First-principles data

Within the RPA on formation and cohesion (on r2SCAN's orbitals), orthorhombic Ca$_{3}$Pt$_{4}$Ge$_{4}$ (calcium platinum germanide) (space group Immm) is found to have a cohesive energy by the RPA of 4.66 eV per atom and a formation energy by the RPA of -0.80 eV per atom.
Cu2ZnSnSe2S2 (space group Fmm2) was studied in the RPA on formation and cohesion (on r2SCAN's orbitals), where its cohesive energy by the RPA equals 3.19 eV per atom.
Within the RPA on formation and cohesion (on r2SCAN's orbitals), orthorhombic NH$_{4}$CaCl$_{3}$ (space group Pmc2$_{1}$) is found to have a cohesive energy by the RPA of 3.43 eV per atom and a formation energy by the RPA of -1.31 eV per atom.
cubic intermetallic NaCa$_{7}$ (space group Fm$\bar{3}$m) was studied in the RPA on formation and cohesion (on r2SCAN's orbitals), where its cohesive energy by the RPA equals 1.45 eV per atom and its formation energy by the RPA equals 0.041 eV per atom.
Within the RPA on formation and cohesion (on r2SCAN's orbitals), Mg2TeSe (space group P-4m2) is found to have a cohesive energy by the RPA of 3.12 eV per atom and a formation energy by the RPA of -1.29 eV per atom.
Within the RPA on formation and cohesion (on r2SCAN's orbitals), cubic NaSr$_{4}$B$_{3}$N$_{6}$ (space group Im$\bar{3}$m) is found to have a cohesive energy by the RPA of 4.95 eV per atom and a formation energy by the RPA of -1.20 eV per atom.
monoclinic Li$_{4}$B$_{2}$O$_{5}$ (space group C2/c) was studied in the RPA on formation and cohesion (on r2SCAN's orbitals), where its cohesive energy by the RPA equals 5.13 eV per atom and its formation energy by the RPA equals -2.48 eV per atom.
Within the RPA on formation and cohesion (on r2SCAN's orbitals), tetragonal GaTiN$_{2}$ (gallium titanium nitride) (space group P4/mmm) is found to have a cohesive energy by the RPA of 5.02 eV per atom.
Within the RPA on formation and cohesion (on r2SCAN's orbitals), zinc-blende cadmium(II) sulfide (space group F$\bar{4}$3m) is found to have a cohesive energy by the RPA of 2.65 eV per atom and a formation energy by the RPA of -0.78 eV per atom. When CdS (F-43m) is measured, the formation enthalpy is -148 kJ/mol (give or take 0.022, at 298 K, by oxide melt solution calorimetry). When CdS (P63mc) is measured, the cohesive energy is 2.84 eV per atom (heats of formation).
monoclinic BaSF (space group C2/m) was studied in the RPA on formation and cohesion (on r2SCAN's orbitals), where its cohesive energy by the RPA equals 4.68 eV per atom and its formation energy by the RPA equals -2.93 eV per atom.
rutile NbO2 (space group P42/mnm) was studied in the RPA on formation and cohesion (on r2SCAN's orbitals), where its cohesive energy by the RPA equals 6.57 eV per atom and its formation energy by the RPA equals -2.62 eV per atom. When NbO2 (P42/mnm) is measured, the formation enthalpy is -797 kJ/mol (rutile type). When NbO2 (tetragonal, I41/a) is measured, the cohesive energy is 6.9272 eV per atom (0 K).
tetragonal Sr$_{2}$AlO$_{4}$ (strontium aluminum oxide) (space group I4/mmm) was studied in the RPA on formation and cohesion (on r2SCAN's orbitals), where its cohesive energy by the RPA equals 5.24 eV per atom and its formation energy by the RPA equals -2.943 eV per atom.